Simulation summary

At the WC level, WMoO₆ (P4mm) shows a volume of 14 Å³/atom.

At the rev-vdW-DF2 level, Sn₂BiSb₃Te₈ (Cm) (-0.75% (100) biaxial strain) shows an energy relative to the unstrained cell of 0.773 meV/atom and a mean in-plane stress, positive in tension of -0.497 GPa.

According to HSE, ScGaAl₂N₄ (P-42m) has a calculated smallest direct gap of 4.741 eV.

At the LDA level, calcite-type TiBO3 (R-3c) shows a net moment of 0.2 μB/atom.

At the GGA-PBE level, Ge₅C₇ (P3m1) shows an energy of formation of 0.8 eV/atom.

At the GGA-PBE level, ScInGaN₃ (P3m1) (uniaxial strain ∥ [1-100]: +2.25%) shows a calculated band gap of 0.8 eV.

At the vdW-DF-C09 level, Ruddlesden–Popper Li₂SrNb₂O₇ (I4/mmm) (+3% (001) biaxial strain) shows a hole mass (harmonic mean over directions) of 1.775 m_e.

According to LDA, V₅CN₄ (R-3m) (pressurized to 3 GPa) has a density of states within about 0.2 eV of the Fermi level of 0.726 states/eV per atom.

At the PET-OMAD-S (machine-learned potential) level, SrCu₂SnSe₄ (Ama2) shows an energy of formation of -0.7 eV/atom.

According to GGA-PBE, WMo₂CrN₄ (P3m1) (remark: doubtful) has a volume of 10 Å³/atom.

According to GGA-PBE, TiCo2Al (P4/mmm) (-1.5% uniaxial strain along [001]) has a net moment of 0.2 μB/atom. When unstrained TiCo2Al (L2_1 Heusler, Fm-3m) is measured, the saturation moment per atom is 0.185 μB.

According to PET-MAD-S 1.6+D3(BJ) (machine-learned potential), TiSnS₄ (P-3m1) (+0.8% (0001) biaxial strain) has an energy relative to the unstrained cell of 1.469 meV/atom and a mean in-plane stress, positive in tension of 1.352 GPa.

According to GGA-PBE, Ca₂MnCoO₆ (P4/mmm) (remark: doubtful: it includes the strain energy of another functional's geometry) has an energy of formation of -2.0 eV/atom.

According to r2SCAN+D4, SrMgO₂ (Pnma) (remark: doubtful: it includes the strain energy of another functional's geometry) has an energy of formation of -3.0 eV/atom.

According to r²SCAN, Cs₄BiSbCl₁₂ (P-3m1) has a calculated band gap of 0.5 eV.

At the r²SCAN level, IrCo₂Si₆ (P-3m1) shows a volume of 13 Å³/atom.

According to optB88-vdW, orthorhombic PdS₂ (Pbca) has a volume of 19 Å³/atom. Measurements on it find a volume of 18.99 Å³/atom (diffraction).

According to r²SCAN, MnTi2HfO6 (R3) has a largest spin moment on one atom of 4.436 μB.

At the PET-OMat-S (machine-learned potential) level, CrMn₂GaN (P4/mmm) (-3% (001) biaxial strain) shows a volume of 11 Å³/atom.

According to MACE-MPA-0 (machine-learned potential), Mg₂GeSiO₆ (R3) has an elastic constant C44 of 85.19 GPa, a Poisson's ratio (Hill average) of 0.250, a longitudinal speed of sound in a polycrystal of 8.613 km/s, a transverse speed of sound in a polycrystal of 4.975 km/s and an elastic Debye temperature of 775.1 K.

At the PBE+D3(BJ) level, WMoS₂Se₂ (Cm) (+1% (100) biaxial strain) shows a lattice constant a of 25.40 Å, a lattice constant b of 3.245 Å, a lattice constant c of 5.617 Å, a density of 7.371 g/cm³, a mean distance to the nearest neighbour of 2.452 Å and a shortest distance from Mo to its first shell of neighbours of 2.411 Å.

According to HSE06@PBE, Hf₃ZrO₈ (P-42m) (-2.25% (001) biaxial strain) has a calculated smallest direct gap of 6.561 eV.

At the GGA-PBEsol level, IrPd (P-3m1) (same cell size and shape as NiPd) shows a density of states within about 0.2 eV of the Fermi level of 1.058 states/eV per atom.

According to LDA (VWN), Au2Ge2S5 (P-3m1) (remark: doubtful) has a density of states within about 0.2 eV of the Fermi level of 0.525 states/eV per atom.

According to rev-vdW-DF2, Mo₂SeTe₃ (P3m1) (uniaxial strain ∥ [11-20]: +1%) has an energy relative to the unstrained cell of 0.863 meV/atom and a uniaxial stress, positive in tension of 1.212 GPa.

At the WC level, TiNbC₂ (P4/mmm) shows a density of states within about 0.2 eV of the Fermi level of 0.317 states/eV per atom and a mean Fermi velocity of 6.272 10⁵ m/s.

At the LDA level, SrPbZr₂O₆ (Pmm2) (+0.8% (010) biaxial strain) (remark: doubtful) shows a hole mass (harmonic mean over directions) of 1.843 m_e.

According to LDA, SnSiO₄ (C2/m) (under biaxial strain of +2% in the (100) plane, other dimensions fixed) (remark: doubtful) has a hole mass (harmonic mean over directions) of 2.433 m_e.

At the GGA-PBE level, Cd₆GaBi (R-3m) shows a density of states within about 0.2 eV of the Fermi level of 0.390 states/eV per atom.

At the GFN1-xTB (tight binding) level, TiMo₂ReS₈ (Imm2) (remark: doubtful: it relaxed to a cell whose proportions differ from the given one's by over 8%) shows a density of states within about 0.4 eV of the Fermi level of 0.280 states/eV per atom, a shear modulus (Hill average) of 19.74 GPa, a Young's modulus (Hill average) of 52.54 GPa and a Poisson's ratio (Hill average) of 0.331.

At the AM05 level, TiVO₄ (I-4m2) shows a density of states within about 0.2 eV of the Fermi level of 0.547 states/eV per atom, a spin polarisation near the Fermi level of 91.28 % and a largest spin moment on one atom of 0.933 μB.

At the PBE+D3(BJ) level, TaWMo₂S₈ (Pmm2) (uniaxial strain ∥ [001]: -1.6%) shows a density of states within about 0.4 eV of the Fermi level of 0.233 states/eV per atom, an energy relative to the unstrained cell of 3.211 meV/atom and a uniaxial stress, positive in tension of -3.568 GPa.